Computed values

Crystal; Space group; lab value; Functional; Result
Sc2NF3; R-3m; -; HSE06; computed Eg^dir 4.73 eV
Tl2Mo4O13; P63; -; r2SCAN+U; "shear modulus 15 GPa; Young's modulus 39 GPa"
aluminum carbide Al2C; R-3m; -; r2SCAN+D4; volume 12.2 Å3/atom
Th-Mg-Rh compound ThMgRh2; Fm-3m; -; r2SCAN+rVV10; E_form -0.68 eV atom⁻¹
scandium beryllium boride ScBeB2; P-3m1; -; r2SCAN; volume 10.4 Å3/atom
Sc9Ti4N14; P-1; -; r2SCAN; volume 11.1 Å3/atom
holmium thulium sulfide HoTm6S8; Fm-3m; -; r2SCAN; E_form -2.32 eV atom⁻¹
Heusler Fe2TiSb; -; -; r2SCAN; "shear modulus 92 GPa; Young's modulus 230 GPa"
AlSiS3; P-1; -; HSE06+D3; "computed Eg^dir 3.49 eV; calculated density 2.37 g/cm³; signed distance to the hull of all other phases (positive above) 123 meV per atom"
Ta3B2N; Cmmm; -; r2SCAN; "calculated density 14.32 g/cm³; electronic density of states at the Fermi level N(EF) 0.415 per eV per atom"
potassium tin antimonide KSnSb; P63mc; -; HSE06; computed Eg^dir 0.78 eV
TiS2; R-3m; TiS2 (C2/m): volume 39.12 Å³/atom (diffraction); r2SCAN+D4; volume 20.1 Å3/atom